{"compound": "tetragonal TiTaMo2Ge2", "space_group": "P4mm", "method": "DFT (r2SCAN)", "remark": "without LO-TO splitting", "highest optical phonon frequency at Γ [cm-1]": 274}
{"compound": "orthorhombic MnPd5", "space_group": "Cmmm", "method": "MACE-MPA-0 (machine-learned potential)", "remark": "without LO-TO splitting", "highest optical phonon frequency at Γ [cm-1]": 196}
{"compound": "rhombohedral Sn4STe3", "space_group": "R-3m", "system": "under uniaxial strain of +2% in the [11-20] direction", "method": "PET-OMAD-S (machine-learned potential)", "remark": "without LO-TO splitting", "highest optical phonon frequency at Γ [cm-1]": 178}
{"compound": "trigonal TaReS3Se", "space_group": "P3m1", "method": "r²SCAN+D3(BJ)", "remark": "without LO-TO splitting", "highest optical phonon frequency at Γ [cm-1]": 406}
{"compound": "Ti3Os", "space_group": "Immm", "method": "DFT (PBEsol)", "remark": "without LO-TO splitting", "highest optical phonon frequency at Γ [cm-1]": 292}
{"compound": "orthorhombic ScNbO4", "space_group": "Cmc2_1", "method": "DFT (PBEsol)", "remark": "without LO-TO splitting", "highest optical phonon frequency at Γ [cm-1]": 941}
{"compound": "orthorhombic Ni3S", "space_group": "Cmcm", "system": "under biaxial strain of +1.5% in the (001) plane", "method": "DFT (PBEsol)", "remark": "without LO-TO splitting", "highest optical phonon frequency at Γ [cm-1]": 434}
{"compound": "hexagonal RbBrF2", "space_group": "P6_3/mmc", "system": "under biaxial strain of +2% in the (0001) plane", "method": "AM05", "remark": "without LO-TO splitting", "highest optical phonon frequency at Γ [cm-1]": 507}
{"compound": "tetragonal HfTi3Mo2Pt2", "space_group": "I4mm", "method": "PET-OMat-S (machine-learned potential)", "remark": "without LO-TO splitting", "highest optical phonon frequency at Γ [cm-1]": 278}
{"compound": "tetragonal B3P2Sb", "space_group": "P-4m2", "method": "PET-MAD-S 1.6+D3(BJ) (machine-learned potential)", "remark": "without LO-TO splitting", "highest optical phonon frequency at Γ [cm-1]": 786}
{"compound": "Li2Pb2S3", "space_group": "C2/m", "method": "LC-ωPBE", "remark": "without LO-TO splitting", "highest optical phonon frequency at Γ [cm-1]": 411}
{"compound": "monoclinic TiSi3C4", "space_group": "Cm", "method": "MACE-MPA-0 (machine-learned potential)", "remark": "without LO-TO splitting", "highest optical phonon frequency at Γ [cm-1]": 680}
{"compound": "orthorhombic Sc3Hf2AlRh6", "space_group": "Immm", "method": "DFT (r2SCAN)", "remark": "without LO-TO splitting", "highest optical phonon frequency at Γ [cm-1]": 287}
{"compound": "rhombohedral Sc2Ti3Ir", "space_group": "R-3m", "method": "DFT (r2SCAN)", "remark": "without LO-TO splitting", "highest optical phonon frequency at Γ [cm-1]": 273}
{"compound": "monoclinic HfMo2O8", "space_group": "C2/c", "system": "under biaxial strain of -1% in the (001) plane", "method": "hybrid DFT (HSE06)", "remark": "doubtful: the cell may not be fully relaxed; without LO-TO splitting", "highest optical phonon frequency at Γ [cm-1]": 1074}
{"compound": "low-pressure Mg3BN3", "system": "under uniaxial strain of -1.5% in the [1-100] direction", "method": "DFT (PBEsol)", "remark": "without LO-TO splitting", "highest optical phonon frequency at Γ [cm-1]": 1814}
{"compound": "tetragonal LiBaScP2", "space_group": "I-4m2", "method": "DFT (PBEsol)", "remark": "without LO-TO splitting", "highest optical phonon frequency at Γ [cm-1]": 432}
{"compound": "TaNbCSe2", "space_group": "P3m1", "method": "r²SCAN+D3(BJ)", "remark": "without LO-TO splitting", "highest optical phonon frequency at Γ [cm-1]": 577}
{"compound": "Mg2Si", "space_group": "Fm-3m", "system": "+1.2% uniaxial strain along [001]", "method": "PET-OMAD-S (machine-learned potential)", "remark": "without LO-TO splitting", "highest optical phonon frequency at Γ [cm-1]": 275, "experimental value": "unstrained Mg2Si (Fm-3m): highest zone-centre phonon = 267 cm⁻¹ (at 300 K)"}
{"compound": "AlB2-type CrB2", "space_group": "P6/mmm", "system": "+2.25% biaxial strain in (11-20), no Poisson relaxation", "method": "DFT (r2SCAN)", "remark": "without LO-TO splitting", "highest optical phonon frequency at Γ [cm-1]": 872}
{"compound": "tetragonal Hf2Ta2C3", "space_group": "I4/mmm", "method": "SevenNet-0 (machine-learned potential)", "remark": "without LO-TO splitting", "highest optical phonon frequency at Γ [cm-1]": 669}
{"compound": "trigonal Ba3Ag2Cd2As4", "space_group": "P-3m1", "system": "fixed Ba3Au2Cd2As4 cell", "method": "hybrid DFT (HSE06)", "remark": "without LO-TO splitting", "highest optical phonon frequency at Γ [cm-1]": 175}
{"compound": "rhombohedral In7N2P5", "space_group": "R3m", "method": "DFT (r2SCAN)", "remark": "without LO-TO splitting", "highest optical phonon frequency at Γ [cm-1]": 530}
{"compound": "tetragonal In2AlP2As", "space_group": "I-4m2", "system": "under 2 GPa", "method": "DFT (PBEsol)", "remark": "without LO-TO splitting", "highest optical phonon frequency at Γ [cm-1]": 413}